Calculations on Pb substituting for Sb in BiSbSeTe2 (R3m) (1 in 7) with PBE+D3(BJ) yield a cell parameter a of 4.238 angstrom, a lattice parameter c of 29.54 angstrom, an average distance from the impurity site to the 6 nearest atoms of 3.100 angstrom and a change in average atomic volume of 0.309 %.
With PET-OMat-S (machine-learned potential), we obtain for AlInGaTe2S2 (Pm) (remark: doubtful: the cell and its end members may not have kept one structure) an alloy formation enthalpy from the Pm parent compounds In<sub>2</sub>GaTe<sub>2</sub>S<sub>2</sub> and Al<sub>2</sub>GaTe<sub>2</sub>S<sub>2</sub> of 9.519 meV per atom.
With HSE06, we obtain for the (10-10) surface plane of SiGe<sub>5</sub>C<sub>6</sub> (P31m) (d<sub>slab</sub> = 4.8 Å) a computed E<sub>g</sub>^dir of 0.889 eV.
Calculations on a neutral vacancy on the K sublattice (VK) in cubic K<sub>2</sub>SiF<sub>6</sub> (periodic cell with 36 atoms) with r2SCAN yield a total spin moment per cell of 1 Bohr magnetons and a largest on-site spin moment of 0.042 Bohr magnetons.
With RPBE, we obtain for the (010) surface plane of WSiGe (Cmmm) (d<sub>slab</sub> = 4.0 Å) (remark: doubtful: it includes the strain energy of another functional's geometry) a specific surface energy of 1.62 J m-2.
Calculations on the (010) surface plane of WMo<sub>3</sub> (Cmmm) (d<sub>slab</sub> = 6.7 Å) with PW91 (remark: doubtful: it includes the strain energy of another functional's geometry) yield a specific surface energy of 2.99 J m-2.
As measured, Ti2N (I41/amd) has a volume of 12.58 Å³/atom (diffraction). With PBEsol, we obtain for δ′-Ti<sub>2</sub>N a volume per atom of 12.3 A^3/atom.
With vdW-DF-cx, we obtain for an ultrathin sheet of HfTe<sub>2</sub> (P-3m1) (2 monolayers) a work function Φ of 4.88 eV.
Calculations on substitutional Si on the Ga site (SiGa) (next to 4 P) in Ga<sub>4</sub>P<sub>3</sub>As (P-4m2) (1 in every 16 substituted) with LDA yield a cell parameter a of 3.875 angstrom, a lattice parameter c of 10.70 angstrom, an average distance from the impurity site to the 4 nearest atoms of 2.270 angstrom and a change in average atomic volume of -0.594 %.
Calculations on the (001) surface plane of B1 AlN (d<sub>slab</sub> = 22.2 Å) with MEAM (force field) yield a specific surface energy of 1.58 J m-2.
With GFN1-xTB (tight binding), we obtain for substitutional Bi on the Ge site (BiGe) (site 5 of 6) in Ge<sub>6</sub>SiC (P3m1) (1 in every 24 substituted) an electronic DOS in a window of about ±0.4 eV centered on the Fermi energy of 0.177 states/eV per atom.
Calculations on a neutral vacancy on the N sublattice (VN) (next to 1 Ge and 3 Si) in GeSi<sub>2</sub>N<sub>4</sub> (Imma) (periodic cell with 28 atoms) with PBEsol yield an average displacement of first-nearest-neighbor atoms away from the defect site of 0.017 angstrom and a largest displacement of a host atom of 0.124 angstrom.
Calculations on a neutral vacancy on the Hf sublattice (VHf) (site 2 of 2) in Hf<sub>4</sub>ZrTi<sub>3</sub>S<sub>16</sub> (P-3m1) (periodic cell with 24 atoms) with PBE+D3(BJ) (remark: doubtful: the moment doesn't fit the electron count, so bands are partly filled on this k-mesh) yield a total spin moment per cell of 2.132 Bohr magnetons and a largest on-site spin moment of 0.247 Bohr magnetons.
Calculations on Ga<sub>8</sub>Se<sub>5</sub>S<sub>3</sub> (Cm) with PET-OMAD-S (machine-learned potential) (remark: doubtful: it includes the strain energy of another functional's geometry) yield a ΔE<sub>f</sub> of -0.59 eV atom⁻¹.
Calculations on the (100) surface plane of InBi (P4/nmm) (d<sub>slab</sub> = 14.7 Å) with PW91 (remark: doubtful: it includes the strain energy of another functional's geometry) yield a specific surface energy of 0.38 J m-2.
Calculations on the (11-20) surface plane of YAlO<sub>3</sub> (R-3c) (d<sub>slab</sub> = 8.0 Å) with PBEsol yield an electron affinity (EA) of 2.47 eV.
Calculations on the (11-20) surface plane of Ca<sub>2</sub>P (R-3m) (d<sub>slab</sub> = 10.4 Å) with PBE yield an electronic DOS in a window of about ±0.2 eV centered on the Fermi energy of 0.410 states/eV per atom.
With HSE06, we obtain for the (010) surface plane of Al<sub>4</sub>PAs<sub>2</sub>Sb (Cm) (d<sub>slab</sub> = 10.2 Å) an electron affinity (EA) of 4.39 eV.
With PBEsol, we obtain for the (11-20) surface plane of MgCd<sub>3</sub>Se<sub>2</sub>Te<sub>2</sub> (P3m1) (d<sub>slab</sub> = 6.8 Å) an electron affinity (EA) of 3.84 eV.
With PET-OMat-S (machine-learned potential), we obtain for a neutral vacancy on the N sublattice (VN) (next to 3 Al and 1 Sc) in ScAlN<sub>2</sub> (P3m1) (36-atom supercell, referenced to the pure elements) a formation energy E<sub>f</sub> of 3.80 eV.
Calculations on Nb<sub>2</sub>WMo (Cmmm) with PET-MAD-S 1.6 (machine-learned potential) yield a VRH shear modulus G of 63.63 GPa, a VRH Young's modulus of 168.4 GPa, a ν<sub>VRH</sub> of 0.324, a longitudinal sound velocity v<sub>l</sub> (polycrystalline) of 4.613 km s⁻¹, a polycrystalline transverse sound velocity of 2.356 km s⁻¹ and a Debye temperature derived from elastic moduli of 306.5 K.
With LDA, we obtain for a neutral vacancy on the Cu sublattice (VCu) in CuAl<sub>7</sub> (C2/m) (supercell size: 32 atoms, chemical potential limit: Al-rich) (remark: doubtful: it includes the strain energy of another functional's geometry) a formation energy E<sub>f</sub> of 0.67 eV.
Calculations on InGaSe<sub>2</sub> (P6<sub>3</sub>mc) with r2SCAN+D4 yield a volume per atom of 27.2 A^3/atom.
Calculations on the (11-20) surface plane of AlZr (P-6m2) (d<sub>slab</sub> = 10.8 Å) with r2SCAN yield an electronic DOS in a window of about ±0.2 eV centered on the Fermi energy of 0.685 states/eV per atom.